CoAsS [P213] was studied in PBEsol, with the gap widened to HSE06's, where its ε∞ (scissor-corrected to the HSE06 gap) equals 18.6 and its static relative permittivity εr with the bandgap opened to match HSE06 equals 26.0. an alpha-MnMoO₄(110) slab was studied in r²SCAN+U, where its ionization energy equals 5.93 eV. Within r²SCAN+rVV10, LiNb₂Se₄ [P3̄m1] is found to have a net magnetic moment μ of 0.00 μB per atom. MgO [Fm3̄m] (temperature: 300) was studied in Boltzmann equation in PET-MAD, on a structure that the potential relaxed and DFT didn't, where its mean phonon thermal conductivity κph at 300 K from the Peierls-Boltzmann equation with a learned interatomic potential equals 53.96 W/m-K, its highest principal lattice thermal conductivity at 300 K from the Peierls–Boltzmann equation with a machine-learned force field equals 53.96 W/m-K, its LTC in the most thermally resistive direction at 300 K from the phonon Boltzmann equation with MLIP force constants equals 53.96 W/m-K, its ratio of maximum to minimum directional lattice thermal conductivity at 300 K from the Boltzmann transport equation with a machine learning interatomic potential equals 1.00, its κL,avg (300 K, isotopically pure, BTE, MLIP) equals 62.68 W/m-K and its mode-averaged relative phonon linewidth ⟨Γ/ω⟩ (MLFF + BTE, 300 K) equals 0.70 %. Experimentally, it has a thermal conductivity of 37.7 W/(m K) (298 K). SrZn₂O₃ [Immm] was studied in r2SCAN meta-GGA, where its lattice thermal conductivity along the a axis at 300 K from the Boltzmann transport equation with r2SCAN equals 4.52 W/m-K, its lattice thermal conductivity along the b axis at 300 K (BTE, r2SCAN) equals 4.95 W/m-K, its lattice thermal conductivity along the c axis at 300 K (BTE, r2SCAN) equals 4.09 W/m-K, its thermal-conductivity-weighted median phonon mean free path at 300 K from r2SCAN BTE calculations equals 15.3 nm, its κL (avg., isotopically pure, 300 K, r2SCAN-BTE) equals 4.55 W/m-K and its four-phonon scattering rate of heat-carrying phonons normalized to their total rate at 300 K (Boltzmann equation, r2SCAN functional) equals 11.0 %. Sc₂O₂S [P6₃/mmc] was studied in r²SCAN+rVV10, where its LTC in the direction of easiest heat flow at 300 K from the phonon Boltzmann equation at the r2SCAN level equals 18.59 W/m-K. Within isotropic Eliashberg theory in r²SCAN, BaPdIn6 [P4/mmm] is found to have an isotropic Eliashberg Tc of 0.0 K. Within r2SCAN meta-GGA, MnCo [Pm3̄m] is found to have a net magnetic moment μ of 2.02 μB per atom. Within r²SCAN+U, NiSb2O6 [P42/mnm] (temperature: 300) (remark: without scattering by spins) is found to have a r2SCAN+U Boltzmann-transport lattice thermal conductivity κl along the highest-κ direction at 300 K of 35.17 W/m-K, a r2SCAN+U BTE mean phonon thermal conductivity at 300 K neglecting phonon-isotope scattering of 31.64 W/m-K, an a-axis lattice thermal conductivity κ_lat at 300 K (r2SCAN+U, phonon BTE) of 28.90 W/m-K, a lattice thermal conductivity along the b axis at 300 K (BTE, r2SCAN+U) of 28.90 W/m-K and a κL along c at 300 K (r2SCAN+U, phonon BTE) of 35.17 W/m-K. InAlN2 [Pmc21] was studied in r²SCAN+rVV10, where its D_calc equals 5.56 g/cm3, its energy above the convex hull of competing phases equals 36 meV/atom and its cohesive energy Ec equals 4.87 eV atom⁻¹. a CdSbSe₂Cl(101) slab [Pnma] was studied in r²SCAN+rVV10, where its ionization energy equals 6.05 eV. CdIn2S4 [Fd-3m] was studied in HSE06 hybrid DFT, where its calculated bandgap equals 2.29 eV. As measured, it has a band gap of 2.3 eV (thiospinel, powder, UV-vis/NIR diffuse reflectance). a Li₂ZnSiTe₄(100) slab [I4̄2m] was studied in r2SCAN meta-GGA, where its surface energy per unit area equals 0.36 J/m2. Y₄Zr₃O₁₂ [P1̄] (gap: G0W0, wavelength: 450, height: 90) was studied in r²SCAN with the gap of G₀W₀@r²SCAN, with independent particles, where its largest principal refractive index at 450 nm equals 2.02. CdGaPS [R3m] was studied in r²SCAN+rVV10, where its calculated bandgap equals 1.71 eV. Nb₂MoB₂ [P4/mbm] was studied in r²SCAN with the coupling to phonons, where its Sommerfeld coefficient γ (r2SCAN, SOC-corrected where applicable) equals 3.76 mJ/(mol K²). Within r²SCAN+rVV10, Ga₄GeSb₂S [I4̄2m] is found to have a net magnetic moment μ of 0.00 μB per atom. Ca₃AgZn [P2₁/m] was studied in revTPSS, where its D_calc equals 3.41 g/cm3 and its density of states at the Fermi level equals 0.65 per eV per atom. ordered Cd₀.₂Zn₀.₈Se [I4̄m2] (wavelength: 580, thickness: 500, diameter: 5, bias: 0, gap: G0W0, bands: semilocal) was studied in a photodiode's simulation (drift-diffusion, with G0W0's gap and AMSET on r²SCAN's bands) (remark: for evenly absorbed light, since the calculation absorbs none), where its photodiode cut-off frequency equals 13.04 GHz and its saturation photocurrent per unit area equals 3033.3 A/cm². Within r²SCAN+U, Fe₂V₄O₁₃ [P2₁/c] is found to have a calculated bandgap of 2.61 eV. Within r2SCAN meta-GGA, KC₂O₂N₅ [P2₁/c] is found to have a V/N of 13.5 A^3/atom. Within Boltzmann equation in r²SCAN, with La's mass set to 24.3, LaRhTeO₆ [P3̄1c] (temperature: 300, mass of: La, mass: 24.3) is found to have an off-diagonal share of the phonon thermal conductivity at 300 K from r2SCAN Boltzmann transport with one atomic species assigned a different mass of 4.78 %, a Γ_4ph/Γ_total of heat-carrying phonons at 300 K (r2SCAN, BTE, mass of one element changed) of 2.9 %, a mean free path above which phonons carry half of the heat at 300 K (Boltzmann transport equation, r²SCAN, altered mass for one element) of 34.1 nm, a BTE-calculated LTC along the a axis at 300 K using r2SCAN with one element assigned a different mass of 14.14 W/m-K, a κL along b at 300 K (r2SCAN, phonon BTE, modified mass for one element) of 14.14 W/m-K and a phonon thermal conductivity in the c direction at 300 K from the BTE with r2SCAN force constants and one element assigned a different mass of 7.78 W/m-K. CuIn₅Se₈ [P4̄2m] was studied in r2SCAN meta-GGA, where its LTC in the direction of easiest heat flow at 300 K from the phonon Boltzmann equation at the r2SCAN level equals 3.73 W/m-K. Within OFR2, L10 NiPt is found to have a site magnetic moment (max.) of 0.77 μB, a magnetization of 0.48 T, an absolute value of the spin polarization at EF of 57 % and a magnetic energy difference ΔE = E_other − EFM (lowest-energy other order) of 31 meV per magnetic atom. As measured, Ni0.5Pt0.5 (alloy, Fm-3m) has an ordered moment of 0.28 μB (for Ni, magnetic diffuse neutron scattering). As measured, NiPt (disordered, Fm-3m) has a saturation moment per atom of 0.25 μB (disordered, vibrating sample magnetometer).